Calculated properties

## Ge2InGaTe5 in P3m1
rev-vdW-DF2 results
DOS near E_F (about ±0.2 eV): 0.351 states/eV per atom

## bismuth telluroiodide (BiTeI), freestanding sheet
HSE03 results
theoretical E_g^dir: 2.363 eV

## wurtzite indium nitride in P63mc, no. 186
GFN1-xTB (tight binding) results
elastic constant C44: 22.85 GPa
polycrystalline Poisson's ratio ν (Hill average): 0.335
empirical Vickers hardness estimate: 4.312 GPa
longitudinal sound velocity v_l (polycrystalline): 4.326 km s⁻¹
polycrystalline transverse sound velocity: 2.156 km s⁻¹
Debye temperature (elastic): 277.9 K
experimental value: nanoindentation hardness 8.8 GPa (295 K, nanoindentation on the basal faces), Debye temperature 660 K (298 K); InN (P63mc): C44 55 GPa (film, grazing-incidence inelastic x-ray scattering)

## Nb2LiKO6 in R3m, no. 160, -0.8% biaxial strain in the (0001) plane
HSE06@PBE results
theoretical E_g: 3.92 eV

## rock salt cadmium sulfide
PBEsol results
energy relative to zinc blende: 82.43 meV/atom

## VTaN2 in Imm2, no. 44, -4.5% uniaxial strain along [010]
BLYP results
remark: doubtful
DOS near E_F (about ±0.2 eV): 0.146 states/eV per atom

## HgCd2Te3 in C222, no. 21, +2% biaxial strain in the (001) plane
Stillinger-Weber (force field) results
V/N: 34.5 A^3/atom

## C15 V2Zr in Fd-3m, no. 227
SCAN results
DOS near E_F (about ±0.2 eV): 2.003 states/eV per atom

## HfWFe2 in P4/mmm
WC results
magnetic moment: 0.49 μB/atom

## germanium-II
PBE results
V/N: 19.3 A^3/atom
experimental value: Ge (Fd-3m): volume 22.64 Å³/atom (298 K, diffraction)

## NbVO4 in Cmmm, no. 65, +0.5% biaxial strain in the (001) plane
PBE results
V/N: 11.2 A^3/atom

## In2W2PC in Amm2, no. 38, on the lattice of W2In2BC
PBE results
remark: doubtful: the k-mesh, or the interpolation on it, may be too coarse
DOS near E_F (about ±0.2 eV): 0.457 states/eV per atom

## Li2ClBr in P3m1
optB88-vdW results
remark: without LO-TO splitting
highest-frequency Γ mode without LO–TO splitting: 384 cm⁻¹

## Cd3ZnO4 in P-43m, no. 215, +0.5% biaxial strain in the (111) plane
PBE results
V/N: 15.8 A^3/atom

## BaLiP in P-6m2, no. 187
PBE0 results
theoretical E_g: 2.06 eV

## SnGaMo3Zr3 in R3, no. 146, +0.75% uniaxial strain along [1-100]
PBEsol results
DOS near E_F (about ±0.2 eV): 1.107 states/eV per atom
elastic strain energy: 0.280 meV/atom
longitudinal stress in uniaxial tension (+) or compression (−): 0.909 GPa

## LaSb2As3 in P-6m2
PBE results
elastic constant C44: 42.02 GPa
polycrystalline Poisson's ratio ν (Hill average): 0.287
longitudinal sound velocity v_l (polycrystalline): 3.979 km s⁻¹
polycrystalline transverse sound velocity: 2.177 km s⁻¹
Debye temperature (elastic): 241.3 K

## MoWO6 in P4cc, no. 103, -1.6% biaxial strain in the (001) plane
PBEsol results
V/N: 13.1 A^3/atom

## NbTa5N3 in Cm, no. 8, +1% biaxial strain in the (001) plane
LDA results
V/N: 13.0 A^3/atom

## MoWTa2P4 in P3m1, no. 156
PBEsol results
V/N: 14.9 A^3/atom

## bismuth telluride (Bi2Te3) in R-3m, no. 166
PET-OMat-S+D3(BJ) (machine-learned potential) results
V/N: 33.8 A^3/atom
experimental value: volume 33.95 Å³/atom (diffraction)

## CdPbSe2 in P3m1, no. 156, on the lattice of PbCdS2
MS2 results
theoretical E_g^dir: 1.272 eV

## In2NSb in P-4m2
LDA results
V/N: 23.2 A^3/atom

## NbTaN2 in Pmm2, no. 25
PBEsol results
energy relative to the P-6m2 ordering with 25% unlike pairs: -0.607 meV/atom

## MoSnO4F2 in Pmmm, no. 47
PET-OMAD-S (machine-learned potential) results
min. optical phonon freq. at Γ (imag. as negative): -185.8 cm⁻¹

## α-tin monoxide, +1.6% biaxial strain in the (001) plane
PBE+D3(BJ) results
min. optical phonon freq. at Γ (imag. as negative): 107.8 cm⁻¹

## Al4Ba in I4/mmm, no. 139, +1.5% biaxial strain in the (001) plane
PBE results
DOS near E_F (about ±0.2 eV): 0.295 states/eV per atom

## HfSiC2 in P63mc, -1.6% biaxial strain in the (0001) plane
SevenNet-0 (machine-learned potential) results
elastic strain energy: 6.233 meV/atom
half-trace of the in-plane stress tensor (compression negative): -4.996 GPa

## Ga2In2SSe3 in P3m1, no. 156, +1.5% uniaxial strain along [1-100], other dimensions held
HSE06@PBE results
theoretical E_g: 0.88 eV

## TaCu3As2I2 in Imm2, no. 44
PBE results
remark: doubtful: it includes the strain energy of another functional's geometry
energy relative to the ordered Cmm2 structure: 177.6 meV/atom

## BaB2ZrO6 in R-3, -3% biaxial strain in the (0001) plane, other dimensions held
HSE06@PBE results
theoretical E_g: 6.99 eV

## AlTaO4 in C2/m, -2.4% biaxial strain in the (001) plane
PBE results
electron effective mass m*: 1.17 m_0